DFT results

Compound & Space group & Case & Method & Remark & Result & lab value \\
\hline
trigonal ordered La3MnIn0.5Ga0.5S7 & P3 & - & TASK & not the ground state & maximum local spin moment 4.497 Bohr magnetons & - \\
Ga3AlBAs5 & Imm2 & - & DFT (r2SCAN) & - & E_form -0.3 eV per atom & - \\
Lu2Si2O7 & P21/c & (010) surface, 10.6 Å film & DFT (r2SCAN) & - & calculated minimum direct band gap 4.622 eV & bulk Lu2Si2O7 (C2/m): optical gap = 7.15 eV (10 K, exciton peak in synchrotron VUV luminescence excitation) \\
rhombohedral CsLiTlBi & R3m & - & DFT-PBEsol & - & volume per atom 36 Å3/atom & - \\
monoclinic RuPS & P2_1/c & (001) slab, 10.8 Å film & hybrid DFT (HSE06) & - & electron affinity χ 4.8 eV & - \\
SrSeO4 & Cmcm & (001) surface, 11.3 Å film & TASK & - & valence band maximum below the vacuum level 7.6 eV & - \\
orthorhombic RbNa2P & Pmmn & - & DFT (r2SCAN) & - & calculated electronic band gap 0.6 eV & - \\
CaSn2Te3 & Immm & (010) surface, 9.4 Å film & hybrid DFT (HSE06) & - & valence band maximum below the vacuum level 4.4 eV & - \\